Computed values

Tm<sub>3</sub>NiGe<sub>4</sub> (#146) by PBE → formation energy -0.68 eV per atom
1T-MnO<sub>2</sub> (#164) by r²SCAN+U → formation energy -1.78 eV per atom; vs experiment: MnO2 (phase not stated): formation enthalpy = -520 kJ/mol, or -1.796 eV/atom (298 K)
cubic Laves phase GdCo<sub>2</sub> by r²SCAN → formation energy -0.08 eV per atom
Rb<sub>2</sub>SnBr<sub>6</sub> (#128) by PBE → formation energy -1.22 eV per atom
rock-salt TaC (Fm-3m) by PBE → formation energy -0.59 eV per atom; vs experiment: formation enthalpy = -0.7467 eV/atom (298 K)
NiOsSi (P-62m) by r²SCAN → formation energy -0.35 eV per atom
Au<sub>2</sub>InAl<sub>2</sub> (#164) by r²SCAN → formation energy -0.30 eV per atom
CsNa<sub>2</sub>FeAs<sub>2</sub> (#12) by r²SCAN → formation energy -0.45 eV per atom
KSnO<sub>2</sub>F (#123) by r²SCAN → formation energy -2.12 eV per atom
Rb<sub>3</sub>Ir<sub>4</sub>Te<sub>8</sub> (#10) by r²SCAN → formation energy -0.58 eV per atom
Tm2TeO6 (P321) by r²SCAN+rVV10 → formation energy -2.91 eV per atom
Ba<sub>2</sub>HfReO<sub>6</sub> (#123) by r²SCAN → formation energy -2.94 eV per atom
WC-type CrC (#187), spin-paired calculation by PBE → formation energy -0.03 eV per atom
Li<sub>2</sub>MgSnS<sub>4</sub> (#33) by r²SCAN → formation energy -1.22 eV per atom
KCaP (#187), spin-paired calculation by r²SCAN → formation energy -0.70 eV per atom
tetragonal BaMoO<sub>4</sub> by r²SCAN+rVV10 → formation energy -2.79 eV per atom; vs experiment: formation enthalpy = -1550 kJ/mol (scheelite, tetragonal, powder, 298.15 K, solution calorimetry)